Relaxed structures from a DFT study of Au on Ta's site in Ta3N5 (Cmcm)

They can include metastable forms and reference structures, such as a clean host or a free molecule. Learned potentials proposed many of the starting structures, and made any amorphous part.

A periodic cell (AuN50Ta29, charge -4), relaxed in HSE06 with forces of up to 0.13 eV/Å left:
80
Lattice="0 -10.2616 0 0 0 10.2984 -9.6807 -5.1308 0" pbc="T T T"
Ta -7.752 -11.632 0.638
Ta -3.861 -11.64 0.637
Ta -5.805 -6.504 0.629
Ta -1.917 -6.518 0.609
Ta -0.002 -1.348 0.605
N 0 -7.07 0.73
N -5.803 -12.231 0.773
N -7.752 -7.088 0.767
N -3.882 -7.118 0.763
N -1.931 -1.968 0.77
N -9.658 -14.889 1.128
N -7.776 -9.77 1.238
N -3.905 -9.783 1.229
N -5.785 -4.654 1.232
N -1.942 -4.678 1.236
N -3.865 -2.436 2.544
N -7.721 -12.702 2.558
Ta -0.028 -8.275 2.635
Ta -7.785 -8.229 2.601
Ta -3.895 -8.243 2.583
N -1.965 -7.606 2.567
N -5.829 -7.542 2.574
Ta -5.809 -3.107 2.584
Ta -1.946 -3.144 2.583
N -0.017 -2.475 2.558
N -0.077 -9.844 3.699
N -3.866 -9.77 3.934
N -7.696 -9.737 3.934
N -1.995 -4.67 3.932
N -5.802 -4.637 3.944
N -9.662 -12.06 4.227
N -5.774 -12.214 4.34
N -7.77 -7.057 4.393
N -3.897 -7.104 4.361
N -1.965 -2.011 4.354
Ta -7.773 -11.636 4.534
Ta -0.058 -1.259 4.515
Ta -3.863 -11.61 4.553
Ta -1.889 -6.589 4.59
Ta -5.818 -6.498 4.555
Ta -1.926 -3.792 5.712
Ta -7.756 -8.87 5.753
Ta -3.845 -8.839 5.779
Ta -5.768 -3.73 5.771
N -7.578 -13.203 5.908
N -5.806 -8.242 5.915
N -2.009 -8.174 5.936
N -0.007 -3.305 5.949
N -3.861 -3.13 5.918
Au -8.831 -14.695 6.3
N -7.699 -10.689 6.379
N -3.87 -10.733 6.372
N -5.735 -5.603 6.381
N -1.931 -5.605 6.39
N -0.518 -0.743 6.361
Ta -3.854 -12.271 7.737
Ta -7.742 -12.225 7.729
N -7.74 -7.805 7.737
Ta -1.888 -7.167 7.669
Ta -5.802 -7.142 7.728
Ta -0.045 -2.059 7.696
N -5.754 -12.973 7.776
N -3.907 -7.864 7.765
N -1.967 -2.781 7.762
N -9.653 -12.675 7.934
N -7.648 -10.713 9.102
N -3.862 -10.741 9.083
N -9.661 -5.632 9.058
N -5.808 -5.604 9.086
N -2.007 -5.616 9.104
N -1.942 -8.326 9.528
Ta -9.668 -14.012 9.629
N -7.708 -13.402 9.561
N -5.817 -8.266 9.559
N -0.006 -3.195 9.57
N -3.863 -3.138 9.583
Ta -7.754 -8.876 9.7
Ta -3.874 -8.885 9.677
Ta -5.8 -3.75 9.685
Ta -1.944 -3.782 9.681

A periodic cell (AuN50Ta29, charge -3, net moment 1 μB), relaxed in HSE06 with forces of up to 0.14 eV/Å left:
80
Lattice="0 -10.2616 0 0 0 10.2984 -9.6807 -5.1308 0" pbc="T T T"
Ta -7.732 -11.628 0.629
Ta -3.856 -11.638 0.633
Ta -5.809 -6.502 0.629
Ta -1.928 -6.52 0.605
Ta -0.005 -1.362 0.614
N -9.675 -12.22 0.74
N -5.797 -12.226 0.764
N -7.752 -7.093 0.766
N -3.882 -7.117 0.76
N -1.931 -1.981 0.77
N -7.767 -9.772 1.235
N -3.899 -9.783 1.225
N -0.018 -9.778 1.194
N -5.793 -4.651 1.229
N -1.949 -4.684 1.233
N -7.709 -12.673 2.55
N -3.864 -2.44 2.543
Ta -7.777 -8.234 2.601
Ta -3.893 -8.241 2.582
Ta -0.006 -8.205 2.601
N -1.96 -7.602 2.565
N -5.829 -7.541 2.574
Ta -5.798 -3.104 2.578
Ta -1.946 -3.147 2.583
N -0.012 -2.47 2.564
N -9.606 -14.964 3.745
N -3.867 -9.768 3.931
N -7.691 -9.735 3.94
N -1.988 -4.671 3.937
N -5.795 -4.634 3.939
N -9.661 -12.081 4.219
N -5.774 -12.209 4.339
N -1.961 -2.005 4.346
N -7.767 -7.065 4.401
N -3.898 -7.1 4.359
Ta -7.76 -11.632 4.524
Ta -0.043 -1.297 4.539
Ta -3.86 -11.607 4.551
Ta -1.893 -6.589 4.587
Ta -5.82 -6.495 4.553
Ta -1.93 -3.797 5.717
Ta -7.754 -8.875 5.763
Ta -3.849 -8.843 5.775
Ta -5.769 -3.728 5.756
N -7.592 -13.205 5.891
N -5.807 -8.238 5.919
N -2.012 -8.182 5.92
N -3.861 -3.134 5.918
N -0.009 -3.282 5.952
Au -9.043 -14.547 6.182
N -7.708 -10.692 6.383
N -3.865 -10.734 6.371
N -5.791 -5.589 6.382
N -1.921 -5.612 6.392
N -0.494 -0.747 6.362
Ta -3.853 -12.274 7.736
Ta -7.73 -12.23 7.725
N -7.745 -7.808 7.742
Ta -1.892 -7.185 7.665
Ta -5.805 -7.141 7.731
Ta -0.05 -2.086 7.728
N -5.766 -12.959 7.771
N -3.898 -7.849 7.763
N -1.969 -2.791 7.768
N -9.64 -12.796 7.89
N -7.673 -10.716 9.093
N -3.855 -10.743 9.082
N -9.644 -5.631 9.063
N -5.807 -5.605 9.087
N -1.976 -5.63 9.092
N -1.938 -8.323 9.533
N -7.713 -13.407 9.565
N -5.816 -8.271 9.555
N -0.009 -3.19 9.572
N -3.865 -3.147 9.577
Ta -9.668 -14.016 9.661
Ta -7.748 -8.876 9.7
Ta -3.872 -8.886 9.677
Ta -5.802 -3.752 9.684
Ta -1.952 -3.793 9.682

A periodic cell (AuN50Ta29), relaxed in DD-RSH-CAM with forces of up to 0.18 eV/Å left:
80
Lattice="0 -10.2616 0 0 0 10.2984 -9.6807 -5.1308 0" pbc="T T T"
Ta -7.741 -11.627 0.612
Ta -3.867 -11.636 0.613
Ta -9.676 -6.508 0.637
Ta -5.806 -6.508 0.615
Ta -1.931 -6.499 0.613
N -5.81 -12.243 0.763
N -7.745 -7.108 0.767
N -3.87 -7.111 0.762
N 0.001 -7.108 0.752
N -1.938 -1.976 0.769
N -7.753 -9.782 1.217
N -3.872 -9.784 1.212
N -5.816 -4.654 1.213
N -1.928 -4.651 1.215
N -0.006 -9.777 1.253
N -7.751 -12.677 2.58
Ta -7.76 -8.261 2.57
Ta -3.883 -8.254 2.563
Ta -0.014 -8.243 2.571
N -5.81 -7.585 2.564
N -1.935 -7.544 2.577
Ta -5.821 -3.123 2.567
Ta -1.942 -3.128 2.57
N -3.874 -2.453 2.568
N -0.002 -2.43 2.571
N -7.768 -9.792 3.935
N -3.876 -9.797 3.921
N -0.009 -9.762 3.92
N -5.805 -4.663 3.924
N -1.914 -4.661 3.934
N -5.796 -12.247 4.371
N -7.745 -7.119 4.369
N -3.889 -7.121 4.371
N -0.005 -7.107 4.445
N -1.933 -1.99 4.374
Ta -3.856 -11.654 4.522
Ta -7.707 -11.645 4.54
Ta -5.817 -6.516 4.525
Ta -1.972 -6.508 4.543
Ta -9.674 -6.512 4.58
Ta -3.895 -8.927 5.745
Ta -7.743 -8.894 5.766
Au -0.003 -8.788 5.754
Ta -5.791 -3.793 5.76
Ta -1.934 -3.759 5.766
N -7.684 -13.42 5.906
N -9.674 -8.265 5.906
N -5.818 -8.286 5.916
N -1.997 -8.284 5.92
N -3.856 -3.155 5.91
N -3.875 -10.759 6.359
N -7.694 -10.743 6.368
N -9.671 -5.629 6.366
N -5.793 -5.628 6.36
N -1.987 -5.61 6.368
N -5.792 -12.958 7.72
N -9.676 -12.925 7.712
Ta -7.71 -12.273 7.711
Ta -3.85 -12.278 7.721
N -7.744 -7.835 7.734
N -3.884 -7.829 7.727
Ta -9.67 -7.09 7.722
Ta -5.803 -7.149 7.726
Ta -1.948 -7.144 7.716
N -1.925 -2.692 7.724
N -7.745 -10.741 9.074
N -3.864 -10.746 9.077
N -9.675 -5.594 9.1
N -5.808 -5.614 9.078
N -1.931 -5.608 9.076
N -7.742 -13.412 9.526
N -5.808 -8.288 9.539
N -1.933 -8.279 9.526
N -3.867 -3.156 9.533
N 0 -3.131 9.542
Ta -7.754 -8.885 9.668
Ta -3.877 -8.892 9.672
Ta -0.001 -8.879 9.682
Ta -5.809 -3.761 9.677
Ta -1.932 -3.755 9.674

A periodic cell (AuN50Ta29, charge -1, net moment 1 μB), relaxed in DD-RSH-CAM with forces of up to 0.16 eV/Å left:
80
Lattice="0 -10.2616 0 0 0 10.2984 -9.6807 -5.1308 0" pbc="T T T"
Ta -7.733 -11.627 0.613
Ta -3.862 -11.633 0.62
Ta -9.675 -6.495 0.603
Ta -5.81 -6.505 0.622
Ta -1.936 -6.498 0.617
N 0 -7.091 0.74
N -5.803 -12.238 0.772
N -7.75 -7.099 0.773
N -3.877 -7.108 0.77
N -1.933 -1.97 0.775
N -7.751 -9.783 1.221
N -3.883 -9.783 1.221
N -0.007 -9.767 1.191
N -5.803 -4.652 1.22
N -1.935 -4.652 1.221
Ta -0.013 -8.251 2.541
N -7.747 -12.681 2.577
Ta -7.77 -8.271 2.573
Ta -3.89 -8.252 2.565
N -5.814 -7.585 2.568
N -1.937 -7.55 2.573
Ta -5.816 -3.12 2.571
Ta -1.934 -3.136 2.573
N -0.002 -2.475 2.557
N -3.87 -2.449 2.573
N 0 -9.875 3.703
N -7.771 -9.805 3.939
N -3.869 -9.789 3.931
N -5.812 -4.656 3.932
N -1.911 -4.674 3.938
N -5.792 -12.24 4.37
N -0.004 -7.152 4.427
N -7.746 -7.123 4.369
N -3.892 -7.111 4.367
N -1.933 -1.993 4.373
Ta -3.851 -11.647 4.527
Ta -9.675 -6.492 4.543
Ta -5.822 -6.51 4.531
Ta -7.713 -11.666 4.56
Ta -1.967 -6.531 4.565
Au -0.005 -8.85 5.679
Ta -7.751 -8.901 5.761
Ta -3.892 -8.909 5.762
Ta -5.79 -3.776 5.773
Ta -1.925 -3.768 5.76
N -7.662 -13.39 5.938
N -9.674 -8.311 5.917
N -5.821 -8.276 5.916
N -2.021 -8.254 5.948
N -3.852 -3.147 5.912
N -9.677 -5.658 6.336
N -3.873 -10.754 6.365
N -7.69 -10.741 6.377
N -5.797 -5.622 6.366
N -1.985 -5.608 6.377
N -5.776 -12.966 7.738
Ta -7.728 -12.272 7.725
Ta -3.85 -12.275 7.721
N -7.743 -7.838 7.738
N -3.901 -7.837 7.747
Ta -9.671 -7.1 7.703
Ta -5.804 -7.145 7.727
Ta -1.926 -7.142 7.733
N -1.927 -2.697 7.73
N -9.676 -12.788 7.868
N -7.711 -10.73 9.086
N -3.867 -10.742 9.083
N -9.672 -5.59 9.068
N -5.803 -5.611 9.083
N -1.963 -5.599 9.087
N -7.719 -13.414 9.545
N -1.954 -8.286 9.542
N -3.858 -3.145 9.547
N 0 -3.131 9.541
Ta -0.002 -8.854 9.645
N -5.818 -8.276 9.553
Ta -7.755 -8.881 9.67
Ta -3.888 -8.887 9.672
Ta -5.8 -3.758 9.677
Ta -1.934 -3.752 9.676

A periodic cell (AuN50Ta29, charge -2), relaxed in DD-RSH-CAM with forces of up to 0.14 eV/Å left:
80
Lattice="0 -10.2616 0 0 0 10.2984 -9.6807 -5.1308 0" pbc="T T T"
Ta -7.73 -11.633 0.631
Ta -3.856 -11.637 0.629
Ta -5.807 -6.505 0.632
Ta -1.92 -6.53 0.608
Ta -0.005 -1.385 0.647
N -9.669 -12.256 0.778
N -5.797 -12.227 0.759
N -7.749 -7.106 0.761
N -3.873 -7.116 0.757
N -1.936 -1.997 0.767
N -7.76 -9.778 1.23
N -3.887 -9.784 1.221
N -5.799 -4.652 1.227
N -1.951 -4.691 1.228
N -0.018 -9.808 1.274
N -3.867 -2.442 2.543
Ta -9.672 -13.352 2.623
N -7.705 -12.67 2.558
Ta -7.765 -8.234 2.597
Ta -3.892 -8.243 2.582
N -1.953 -7.631 2.576
N -5.83 -7.537 2.566
Ta -5.795 -3.108 2.579
Ta -1.956 -3.146 2.583
N -0.011 -2.467 2.574
N -3.877 -9.768 3.93
N -7.673 -9.723 3.947
N -2.006 -4.659 3.943
N -5.788 -4.633 3.935
N -9.433 -14.914 3.968
N -9.669 -12.048 4.202
N -5.775 -12.209 4.343
N -1.958 -1.988 4.342
N -7.765 -7.073 4.399
N -3.91 -7.094 4.351
Ta -7.753 -11.612 4.491
Ta -3.859 -11.605 4.551
Ta -1.904 -6.572 4.565
Ta -5.831 -6.491 4.552
Ta -0.038 -1.333 4.574
Ta -1.935 -3.799 5.732
Ta -5.773 -3.728 5.742
Ta -7.749 -8.876 5.777
Ta -3.866 -8.84 5.762
N -7.626 -13.192 5.859
N -5.81 -8.227 5.934
N -2.033 -8.166 5.902
N -0.008 -3.23 5.938
N -3.862 -3.139 5.923
Au -9.248 -14.352 6.048
N -7.727 -10.692 6.39
N -3.859 -10.728 6.367
N -5.847 -5.572 6.38
N -1.892 -5.613 6.398
N -0.48 -0.695 6.377
Ta -3.85 -12.267 7.733
Ta -7.709 -12.238 7.718
N -7.75 -7.801 7.749
Ta -1.909 -7.202 7.659
Ta -5.814 -7.134 7.739
Ta -0.053 -2.062 7.743
N -9.609 -13.039 7.769
N -5.786 -12.937 7.753
N -3.876 -7.819 7.766
N -1.964 -2.778 7.763
N -7.73 -10.729 9.087
N -3.848 -10.741 9.079
N -9.632 -5.638 9.1
N -5.806 -5.605 9.087
N -1.914 -5.646 9.087
N -5.808 -8.281 9.542
N -1.91 -8.318 9.528
N -7.721 -13.407 9.567
N -3.87 -3.155 9.556
N -0.011 -3.188 9.566
Ta -9.654 -14.045 9.707
Ta -7.751 -8.879 9.697
Ta -3.861 -8.887 9.681
Ta -5.805 -3.756 9.691
Ta -1.949 -3.798 9.679

A periodic cell (AuN50Ta29, charge -4), relaxed in DD-RSH-CAM with forces of up to 0.15 eV/Å left:
80
Lattice="0 -10.2616 0 0 0 10.2984 -9.6807 -5.1308 0" pbc="T T T"
Ta -7.751 -11.632 0.639
Ta -3.861 -11.64 0.638
Ta -5.805 -6.504 0.631
Ta -1.917 -6.518 0.61
Ta -0.002 -1.348 0.605
N 0 -7.071 0.73
N -5.803 -12.231 0.774
N -7.753 -7.089 0.769
N -3.882 -7.119 0.764
N -1.931 -1.968 0.771
N -9.658 -14.888 1.127
N -7.776 -9.772 1.238
N -3.905 -9.784 1.228
N -5.785 -4.655 1.232
N -1.943 -4.679 1.235
N -3.865 -2.437 2.543
N -7.721 -12.704 2.559
Ta -0.028 -8.278 2.635
Ta -7.786 -8.233 2.601
Ta -3.896 -8.245 2.583
N -1.965 -7.609 2.568
N -5.829 -7.544 2.574
Ta -5.809 -3.11 2.584
Ta -1.947 -3.147 2.582
N -0.017 -2.479 2.556
N -0.076 -9.847 3.698
N -3.866 -9.771 3.934
N -7.697 -9.74 3.935
N -1.994 -4.672 3.932
N -5.801 -4.637 3.945
N -9.662 -12.063 4.227
N -5.772 -12.214 4.337
N -7.772 -7.058 4.392
N -3.897 -7.104 4.36
N -1.967 -2.014 4.352
Ta -7.772 -11.638 4.535
Ta -0.062 -1.263 4.512
Ta -3.863 -11.609 4.552
Ta -1.889 -6.59 4.59
Ta -5.819 -6.497 4.554
Ta -1.926 -3.793 5.712
Ta -7.757 -8.87 5.753
Ta -3.849 -8.839 5.78
Ta -5.763 -3.728 5.77
N -7.569 -13.198 5.912
N -5.808 -8.24 5.916
N -2.013 -8.172 5.937
N -3.858 -3.127 5.92
N -0.007 -3.308 5.951
Au -8.833 -14.692 6.3
N -7.7 -10.687 6.379
N -3.87 -10.732 6.372
N -5.739 -5.6 6.381
N -1.929 -5.605 6.39
N -0.521 -0.75 6.356
Ta -3.852 -12.268 7.738
Ta -7.739 -12.22 7.73
N -7.74 -7.804 7.737
Ta -1.887 -7.165 7.669
Ta -5.802 -7.139 7.728
Ta -0.045 -2.058 7.695
N -5.751 -12.971 7.778
N -3.908 -7.861 7.766
N -1.967 -2.781 7.762
N -9.652 -12.671 7.935
N -7.649 -10.711 9.103
N -3.861 -10.739 9.084
N -9.66 -5.63 9.057
N -5.808 -5.603 9.087
N -2.006 -5.615 9.105
N -1.942 -8.325 9.527
Ta -9.668 -14.011 9.628
N -7.708 -13.401 9.559
N -5.818 -8.265 9.558
N -0.007 -3.193 9.569
N -3.862 -3.136 9.582
Ta -7.755 -8.875 9.7
Ta -3.875 -8.883 9.676
Ta -1.944 -3.782 9.68
Ta -5.799 -3.75 9.684

A periodic cell (AuN50Ta29, charge -3, net moment 1 μB), relaxed in DD-RSH-CAM with forces of up to 0.16 eV/Å left:
80
Lattice="0 -10.2616 0 0 0 10.2984 -9.6807 -5.1308 0" pbc="T T T"
Ta -7.731 -11.629 0.63
Ta -3.855 -11.638 0.634
Ta -5.81 -6.503 0.631
Ta -1.929 -6.519 0.606
Ta -0.004 -1.362 0.615
N -9.675 -12.218 0.74
N -5.797 -12.227 0.766
N -7.752 -7.094 0.768
N -3.882 -7.117 0.762
N -1.931 -1.981 0.772
N -7.767 -9.773 1.234
N -3.899 -9.783 1.225
N -0.018 -9.777 1.192
N -5.793 -4.652 1.229
N -1.95 -4.684 1.232
N -7.709 -12.675 2.55
N -3.864 -2.442 2.543
Ta -7.778 -8.238 2.602
Ta -3.894 -8.243 2.582
Ta -0.007 -8.203 2.597
N -1.961 -7.604 2.564
N -5.83 -7.544 2.574
Ta -5.798 -3.107 2.578
Ta -1.947 -3.15 2.583
N -0.013 -2.474 2.563
N -9.611 -14.97 3.733
N -3.866 -9.769 3.932
N -7.692 -9.739 3.942
N -1.987 -4.673 3.937
N -5.793 -4.636 3.939
N -9.661 -12.085 4.219
N -5.772 -12.21 4.336
N -1.962 -2.007 4.344
N -7.768 -7.067 4.399
N -3.899 -7.1 4.357
Ta -7.759 -11.635 4.526
Ta -0.045 -1.301 4.539
Ta -3.86 -11.607 4.551
Ta -1.894 -6.59 4.587
Ta -5.821 -6.495 4.553
Ta -1.929 -3.798 5.718
Ta -7.754 -8.876 5.763
Ta -3.853 -8.843 5.776
Ta -5.765 -3.727 5.757
N -7.584 -13.202 5.895
N -5.809 -8.236 5.921
N -2.015 -8.18 5.922
N -3.858 -3.132 5.92
N -0.009 -3.285 5.955
Au -9.039 -14.549 6.184
N -7.709 -10.691 6.384
N -3.864 -10.733 6.371
N -5.791 -5.588 6.382
N -1.919 -5.611 6.392
N -0.496 -0.752 6.356
Ta -3.852 -12.271 7.737
Ta -7.727 -12.227 7.725
N -7.745 -7.807 7.743
Ta -1.892 -7.183 7.666
Ta -5.806 -7.139 7.731
Ta -0.049 -2.083 7.727
N -5.764 -12.957 7.773
N -3.899 -7.847 7.764
N -1.968 -2.788 7.768
N -9.639 -12.787 7.894
N -7.672 -10.714 9.094
N -3.855 -10.741 9.083
N -9.645 -5.629 9.063
N -5.807 -5.604 9.088
N -1.977 -5.628 9.093
N -1.939 -8.322 9.533
N -7.712 -13.406 9.564
N -5.816 -8.27 9.554
N -0.009 -3.189 9.571
N -3.865 -3.146 9.576
Ta -9.668 -14.013 9.659
Ta -7.749 -8.876 9.7
Ta -3.873 -8.885 9.676
Ta -5.801 -3.752 9.683
Ta -1.953 -3.792 9.681
